zinc-blende ZnSe; GW (G₀W₀@PBE); theoretical lowest direct band-gap energy E_dir: 2.405 eV [observed: band gap 2.7 eV (p-type)]
LaAl2Ge2 [P-3m1]; r2SCAN; c-axis resistivity scaling figure of merit (ρ0λ): 76.08 10⁻¹⁶ Ω m²
zinc-blende BP [F-43m]; r2SCAN; ΔEf: -0.49 eV atom⁻¹ [observed: formation enthalpy -115.5 kJ/mol (298 K, fluorine combustion calorimetry)]
Au2CuIn [P3m1]; PBEsol; Fermi-surface average of vF: 9.682 10⁵ m/s; GH: 20.42 GPa; Hill-averaged Young's modulus: 58.02 GPa; stiffness matrix element C11: 129.0 GPa; stiffness matrix element C12: 108.8 GPa; stiffness matrix element C13: 115.8 GPa
hexagonal WC, +2% (0001) biaxial strain; r2SCAN; theoretical band gap: 0.00 eV [observed: unstrained WC (P-6m2): band gap 0 eV (a metal, no gap)]
BN [P-6m2]; r²SCAN+rVV10; energy difference ΔE with respect to the wurtzite phase: -44.89 meV/atom
TiS2 [I4_1/amd]; r2SCAN; cell volume per atom: 20.1 A^3/atom [observed: TiS2 (C2/m): volume 39.12 Å³/atom (diffraction)]
ZrAu2 [I4/mmm]; CHGNet 0.3.0 (machine-learned potential); stiffness matrix element C44: 2.91 GPa; νH: 0.459
alpha-Ti, 4.5 GPa; optB88-vdW (remark: doubtful); Fermi-surface average of vF: 2.595 10⁵ m/s
Al2PN [P-4m2]; PBE; B0: 119 GPa
CsCl-type NiBe; PBEsol (remark: without LO-TO splitting); ω_max(Γ): 501 1/cm
BaMg2BiAs [C2/m]; PBEsol; cell volume per atom: 29.7 A^3/atom